| Compound | Space group | System | observed | Theory | Remark | Magnetization M [μB per atom] |
|---|---|---|---|---|---|---|
| tetragonal AgCu$_{2}$GaO$_{4}$ | I$\bar{4}$2m, no. 121 | - | - | hybrid DFT (HSE06) | - | 0.25 |
| monoclinic VZnBr$_{4}$ | C2/m, no. 12 | - | - | r²SCAN+rVV10 | not the ground state | 0.50 |
| B20-type manganese monogermanide | - | - | saturation moment per atom 1 μB (cubic B20 (FeSi type), ceramic, high-field magnetisation) | WC | - | 0.99 |
| tetragonal HfV$_{2}$Mn$_{3}$ | P4/mmm, no. 123 | - | - | DFT (r2SCAN) | doubtful | 0.53 |
| cubic V$_{4}$SiS$_{8}$ | F$\bar{4}$3m, no. 216 | same cell size and shape as V$_{4}$SiSe$_{8}$ | - | hybrid DFT (HSE06) | - | 0.31 |
| tetragonal ErGeS | P4/nmm, no. 129 | - | - | DFT (r2SCAN) | - | 0.96 |
| trigonal Cu$_{3}$Co$_{4}$Ge$_{2}$ | P$\bar{3}$m1, no. 164 | - | - | r²SCAN+rVV10 | - | 0.46 |
| rhombohedral bismuth ferrite | - | - | BiFeO3 (perovskite): saturation moment per atom 0.01 μB (in a saturating field, 5 K, weak ferromagnetism of canted antiferromagnet, epitaxial film, SQUID magnetometry) | DD-PBE0 | - | 0.00 |
| cubic Ti$_{2}$CrFe | Fm$\bar{3}$m, no. 225 | - | - | v2-sregTM | - | 0.41 |
| FeNbO4 | Pnc2 | on the lattice of ScNbO4 | - | Hartree-Fock | - | 0.83 |
| cubic Mn$_{7}$Pd | Im$\bar{3}$m, no. 229 | - | - | r²SCAN+SOC | - | 3.51 |
| tetragonal VCo$_{3}$Al$_{2}$ | P4/mmm, no. 123 | same cell size and shape as ZrCo$_{3}$Al$_{2}$ | - | mBEEF | - | 0.44 |
| orthorhombic FePtPdCu | F222, no. 22 | - | - | DFT (PBEsol) | - | 0.95 |
| Co4Ni5PtCu2 | I4/mmm | - | - | DFT (r2SCAN) | - | 0.93 |
| cubic MoMn$_{2}$Al | Fm$\bar{3}$m, no. 225 | - | - | DFT (PBEsol) | - | 0.26 |
| α-Sr$_{2}$VO$_{4}$ | - | under biaxial strain of +2.4% in the (100) plane | - | r²SCAN+D3(BJ)-ATM | - | 0.14 |